DFT results

- Mo4V2Ta3 (space group #164): DFT-PBEsol volume 15.5 Å³/atom
- NbPt2Al5 (space group I4/mmm): DFT-PBEsol (remark: without LO-TO splitting) highest zone-center phonon 350 cm-1
- ordered Sr0.5Ca0.5O (space group #166), +2% biaxial strain in the (0001) plane: r2SCANh calculated smallest direct gap 4.949 eV
- Ag2HgGeSe4 (space group Pmn21), -1% biaxial strain in the (001) plane: PET-OMat-S (machine-learned potential) volume 27.2 Å³/atom
- RhNi5MnTa (space group #47), +1.6% uniaxial strain along [010], other dimensions held: PET-OMat-S (machine-learned potential) energy relative to the unstrained cell 3.100 meV/atom, uniaxial stress, positive in tension 4.899 GPa
- ScLuY2S6 (space group #12): B3LYP calculated smallest direct gap 2.305 eV
- BaSrO4 (space group C2/m), at 12 GPa: DFT-r2SCAN onset of strong absorption (10 per μm) 6.942 eV, reflectance at 589 nm 9.931 %, refractive index at 589 nm 1.920, extinction coefficient at 589 nm 0.000, refractive index at 193 nm 2.302, extinction coefficient at 193 nm 0.015
- CrWSi4C6 (space group #156), +2.4% biaxial strain in the (0001) plane: r2SCAN+SOC magnetic moment 0.17 μB/atom
- GaAlZnFeSc4 (space group #160): PET-OMat-S (machine-learned potential) shear modulus (Hill average) 41.48 GPa, Young's modulus (Hill average) 104.6 GPa, elastic constant C11 142.7 GPa, elastic constant C12 47.79 GPa, elastic constant C13 28.14 GPa, elastic constant C33 162.8 GPa
- C4H2N2O4 (space group #14), at 6 GPa: r2SCAN+D3(BJ) longest distance from C to its first shell of neighbours 1.518 Å, change in volume -14.18 %
- BiCs6SbSe6 (space group #160): DFT-r2SCAN formation energy -1.10 eV/atom
- Ga2ZnGeO6 (space group #187): DFT (LDA) density of states within about 0.2 eV of the Fermi level 0.069 states/eV per atom
- Mn2SiSe4 (space group I-42m): DFT (LDA) magnetic moment 0.00 μB/atom
- C10H6Se2 (space group #2): r2SCAN+D3(BJ) hole mass (harmonic mean over directions) 2.097 m_e
- C9H7P3 (space group P-1), +2% biaxial strain in the (001) plane, other dimensions held: r2SCAN+D3(BJ) (remark: doubtful) electron effective mass 1.77 m_e
- Au9PdAg2 (space group #12): DFT-HSE06 (remark: doubtful: it includes the strain energy of another functional's geometry) formation energy -0.06 eV/atom
- normal spinel Al2MgO4, -1.5% biaxial strain in the (110) plane: DFT-HSE06 (remark: doubtful: two programs disagree under PBEsol) hole mass (harmonic mean over directions) 1.791 m_e
- MnCr2TiO8 (space group #8): HSE03 largest spin moment on one atom 2.634 μB
- GeH3BCl5PSn (space group #11), at 1 GPa: r2SCAN+rVV10 volume 23.2 Å³/atom
- In3Sc4N7 (space group #139), I4/mmm order with 19% unlike pairs: DFT-PBEsol (remark: doubtful: the gap is so narrow that the bands may be crossed or inverted) calculated smallest direct gap 0.159 eV
- VMn2CoO6 (space group #1), on the lattice of CoMn2NbO6: optB86b-vdW magnetic moment 0.20 μB/atom
- Ga4AlN2As3 (space group Imm2): PET-MAD-S 1.6 (machine-learned potential) elastic Debye temperature 420.5 K
- HgCdBeTe3 (space group #156): M06-2X calculated band gap 3.52 eV
- Au2SiSe2S (space group #36): DFT-PBEsol hole mass (harmonic mean over directions) 0.940 m_e
- ScAl6GaN8 (space group P3m1), +3.6% uniaxial strain along [0001], other dimensions held: DD-RSH-CAM calculated smallest direct gap 4.786 eV, median energy of the optical transitions 10.34 eV
- SnSi2O6 (space group #5), on the lattice of Si2GeO6: AM05 calculated smallest direct gap 3.521 eV
- ScIn2B2N5 (space group #160): LAK electron effective mass 0.27 m_e
- Sn2Se3Te (space group P3m1): DFT (LDA) density of states within about 0.2 eV of the Fermi level 0.524 states/eV per atom
- FeCrH (space group #51), +0.75% biaxial strain in the (100) plane: DFT-PBEsol volume 7.7 Å³/atom
- PtPdSi2 (space group #26): DFT-HSE06 volume 14.8 Å³/atom
- SnPbO3 (space group #148), at 6 GPa: DFT-PBEsol volume 14.7 Å³/atom [measured: SnPbO3 (Fd-3m) at ambient pressure: volume 15.39 Å³/atom (diffraction)]
- Ac2O3 (space group P-3m1), -3% biaxial strain in the (0001) plane: DFT-r2SCAN hole mass (harmonic mean over directions) 1.129 m_e, energy relative to the unstrained cell 24.01 meV/atom, mean in-plane stress, positive in tension -7.117 GPa